As measured, NaNb3O8 (Pmmn) has a volume of 14.05 Å³/atom (diffraction). r2SCAN predicts that monoclinic sodium triniobate [Cm] has a volume of 13.3 Å³/atom.

PBEsol predicts that rhombohedral lithium hexafluoroaluminate [R3] has a volume of 9.3 Å³/atom.

r2SCAN, averaged at 300 K predicts that red lead (Pb₃O₄) has a mean hole mass of 1.66 mₑ.

r2SCAN gives orthorhombic As1 Cs1 Mo1 O6 [Fddd] a density of 4.41 g/cm³, an energy above competing phases of 1 meV/atom and a cohesive energy of 4.80 eV/atom.

r2SCAN+rVV10 predicts that hexagonal As2 Ca1 Sr1 [P6̄2m] has a static permittivity of 11.8.

r2SCAN gives tetragonal C1 Fe1 Y1 [P4₂/mmc] a density of 5.44 g/cm³, an energy above competing phases of 25 meV/atom, a cohesive energy of 5.75 eV/atom and a states at Fermi level of 0.42 per eV per atom.

r2SCAN predicts that rhombohedral H1 Li2 [R3̄m] has a width of the clear window above the lowest plasmon of 0.36 eV, a width of the hyperbolic range of photon energy of 0.81 eV, a chroma C* of 49, a lightness L* of 82, a redness a* of -16 and a yellowness b* of 46.

r2SCAN predicts that SrInAsO [R3m] has a volume of 23.5 Å³/atom.

r2SCAN predicts that monoclinic Ac1 C2 Cs1 O6 [C2/c] has a density of 4.76 g/cm³ and a cohesive energy of 5.97 eV/atom.

r2SCAN gives α-TiCr₂ a Fermi velocity of 4.53 10⁵ m/s.

In experiments on Co1 Sn1 Zr1 (P-62m), the volume is 17.48 Å³/atom (diffraction). r2SCAN gives hexagonal Co1 Sn1 Zr1 [P6̄2m] a volume of 17.6 Å³/atom.

HSE06 predicts that tetragonal Na6 O5 Sn1 [I4mm] has a calculated band gap of 3.42 eV.

r2SCAN gives RbHSeO3 [P1] a density of 3.38 g/cm³, an energy above competing phases of 15 meV/atom and a cohesive energy of 3.62 eV/atom.

r2SCAN+rVV10 gives monoclinic Se4 Sr1 Y2 [P2/m] a volume of 29.9 Å³/atom.

Boltzmann equation in r2SCAN+rVV10 predicts that orthorhombic Ni1 O2 Ra1 [Cmcm] (temperature: 300) has a mean lattice thermal conductivity at 300 K by the Boltzmann equation in r2SCAN of 7.24 W/(m K).

r2SCAN predicts that LiZrIn2 [P4/mmm] has a density of 6.78 g/cm³, an energy above competing phases of 2 meV/atom, a cohesive energy of 3.42 eV/atom and a states at Fermi level of 0.51 per eV per atom.